{"formula": "Ga4Ta3HfSb4", "sg": "I4mm", "xc": "r2SCAN", "remark": "without LO-TO splitting", "highest-frequency Γ mode without LO–TO splitting [cm⁻¹]": 230}
{"formula": "Ge2Zn3O5", "sg": "Cm", "xc": "HSE06", "remark": "doubtful: two programs disagree under PBEsol", "mean atomic volume [Å3/atom]": 14.1}
{"formula": "HfTeCl2", "sg": "R3m", "xc": "PBEsol", "CBM effective mass [m_0]": 0.57}
{"formula": "BiKSe2", "sg": "R3m", "case": "under 1.5 GPa", "expt.": "BiKSe2 (R-3m) at ambient pressure: volume 30.22 Å³/atom (298 K, diffraction)", "xc": "PBEsol", "mean atomic volume [Å3/atom]": 28.8}
{"formula": "ScSbFe2O6", "sg": "R3", "case": "constrained to the ScSbNi2O6 lattice", "xc": "optB86b-vdW", "electronic density of states near the Fermi level (within about 0.2 eV) [states/eV per atom]": 0.632, "spin polarization around the Fermi energy [%]": -100, "maximum local spin moment [Bohr magnetons]": 3.581}
{"formula": "Mo4Mn", "sg": "R-3m", "xc": "PET-OMat-S (machine-learned potential)", "remark": "not the ground state", "formation energy from the elements [eV atom⁻¹]": 0.08}
{"formula": "Ti2SiGe3", "sg": "P3m1", "xc": "MS2", "remark": "doubtful: it includes the strain energy of another functional's geometry", "formation energy from the elements [eV atom⁻¹]": 0.40}
{"formula": "Ta3Ti2", "sg": "R-3m", "xc": "SevenNet-0 (machine-learned potential)", "formation energy from the elements [eV atom⁻¹]": 0.00}
{"formula": "AuAg2Cs3Cl6", "sg": "C2/m", "xc": "PBEsol", "formation energy from the elements [eV atom⁻¹]": -1.17}
{"formula": "TaNb6VSe4", "sg": "I4mm", "xc": "rVV10", "formation energy from the elements [eV atom⁻¹]": -0.45}
{"formula": "Ga3AsSb2", "sg": "P-4m2", "xc": "PBEsol", "remark": "without LO-TO splitting", "highest-frequency Γ mode without LO–TO splitting [cm⁻¹]": 244}
{"formula": "Co2Al3", "sg": "P-3m1", "xc": "EAM (force field)", "B_0 [GPa]": 143}